Li3Tl (Fm-3m), at 3 GPa | SOGGA | average volume per atom 16.1 Å³/atom; vs experimental value: Li3Tl (Fm-3m) at ambient pressure: volume 18.55 Å³/atom (diffraction)
Hf2Si3C4Ge (R3m), at 6 GPa | PBEsol | average volume per atom 13.6 Å³/atom
BaLaMnO4 (I4mm) | PBEsol (remark: without LO-TO splitting) | highest phonon wavenumber at q = 0 (without LO–TO splitting) 548 cm^-1
Sc2AsO (R-3m) | LAK | average volume per atom 15.9 Å³/atom